{"compound": "MgCd2ZnS3O", "space_group": "Pm", "method": "PBE", "formation energy [eV per atom]": -0.97}
{"compound": "TiSn3S4Te3Se", "space_group": "Cm", "method": "r2SCAN", "remark": "doubtful: it includes the strain energy of another functional's geometry", "energy of mixing from TiSn3S4Te4 and TiSn3S4Se4 in the R3m structure [meV/atom]": -7.046}
{"compound": "orthorhombic ordered Zr0.75Hf0.25Se2", "space_group": "#25", "system": "freestanding sheet, 1 layer", "method": "LDA", "remark": "doubtful", "electron affinity [eV]": 5.17}
{"compound": "orthorhombic IrO4Ti (010)", "space_group": "#65", "system": "6.5 Å film", "method": "PBE", "density of states within about 0.2 eV of the Fermi level [states/eV per atom]": 0.651}
{"compound": "zinc-blende CdTe (110)", "system": "7.0 Å film", "method": "revPBE", "remark": "doubtful: it includes the strain energy of another functional's geometry", "surface energy [J/m²]": 0.14}
{"compound": "tetragonal NiPdRuSi6 (100)", "space_group": "#107", "system": "5.9 Å film", "method": "PBE", "mean distance to the nearest neighbour [Å]": 2.358, "distance between the film's outermost nuclei [Å]": 4.085, "shortest distance between two atoms [Å]": 2.271}
{"compound": "monoclinic Co2CuNi3", "space_group": "#8", "method": "PBEsol", "remark": "doubtful: it includes the strain energy of another functional's geometry", "energy of mixing from Co5Cu and Ni5Cu in the Cm structure [meV/atom]": -19.03}
{"compound": "monoclinic NbO4Y (001)", "space_group": "#13", "system": "7.9 Å film", "method": "HSE06@PBE", "electron affinity [eV]": 2.79}
{"compound": "orthorhombic ordered MgSe0.5Te0.5", "space_group": "#31", "method": "rSCAN", "formation energy [eV per atom]": -1.25}
{"compound": "orthorhombic OSn", "space_group": "#31", "system": "freestanding sheet, 2 layers", "experiment": "OSn (P4/nmm): ionisation energy 4.65 eV (film, p-type, measured in air, photoelectron spectroscopy in air)", "method": "rev-vdW-DF2", "ionization energy [eV]": 5.38}
{"compound": "monoclinic LiPSe2", "space_group": "#12", "method": "PBEsol", "volume [Å³ per atom]": 19.7}
{"compound": "trigonal MoS3TeTi", "space_group": "#156", "system": "neutral Te-on-Mo antisite (TeMo), 24-atom cell", "method": "r2SCAN", "density of states within about 0.4 eV of the Fermi level [states/eV per atom]": 0.431, "spin polarisation near the Fermi level [%]": 17.84, "net spin moment of the cell [μB]": 0.792, "largest spin moment on one atom [μB]": 0.184}
{"compound": "hexagonal ordered GaSe0.5S0.5", "space_group": "#187", "system": "Cl-for-S substitution (ClS), 1 in 8", "method": "LDA", "remark": "doubtful: the moment doesn't fit the electron count, so bands are partly filled on this k-mesh", "net spin moment of the cell [μB]": 0.695, "largest spin moment on one atom [μB]": 0.038}
{"compound": "SnBiSbS4", "system": "neutral S vacancy (next to 3 Bi) in a sheet, 28-atom cell", "method": "PBEsol", "ionization energy [eV]": 5.27}
{"compound": "rhombohedral Bi2GeSe2Te2", "space_group": "#160", "method": "r²SCAN+rVV10", "calculated smallest direct gap [eV]": 0.314}
{"compound": "tetragonal Al3RuTi2", "space_group": "#119", "method": "MACE-MPA-0 (machine-learned potential)", "bulk modulus [GPa]": 124}
{"compound": "trigonal AuPd2Sn2 (11-20)", "space_group": "#156", "system": "6.7 Å film", "method": "PBEsol", "surface energy [J/m²]": 0.94}
{"compound": "monoclinic NbS2Te2W", "space_group": "#8", "system": "freestanding sheet, 1 layer", "method": "r²SCAN+D3(BJ)", "cleavage energy [J/m²]": 0.53}
{"compound": "orthorhombic ordered Ge0.5Si0.5O2", "space_group": "#20", "method": "PBE", "formation energy [eV per atom]": -2.18}
{"compound": "scheelite-type SrMoO4", "space_group": "I41/a", "method": "HSE06@PBE", "calculated smallest direct gap [eV]": 5.532}
{"compound": "cubic Al3Ir (111)", "space_group": "#221", "system": "6.7 Å film", "method": "revPBE", "work function [eV]": 4.56}
{"compound": "CuPt-ordered In2SbAs", "space_group": "R3m", "experiment": "InAs0.50Sb0.50 (alloy, zinc blende, F-43m): band gap 0.11 eV (film, 5 K, magneto-infrared transmission)", "method": "PBE+D3(BJ)", "calculated band gap [eV]": 0.00}
{"compound": "Ge2SiC", "space_group": "P3m1", "method": "r2SCAN", "lattice constant a [Å]": 3.558, "lattice constant c [Å]": 6.021, "density [g/cm³]": 4.662, "mean distance to the nearest neighbour [Å]": 2.112, "shortest distance between two atoms [Å]": 2.012}
{"compound": "rhombohedral AsI3", "space_group": "#148", "experiment": "volume 40.19 Å³/atom (diffraction)", "method": "PBE+D3(BJ)", "volume [Å³ per atom]": 36.2}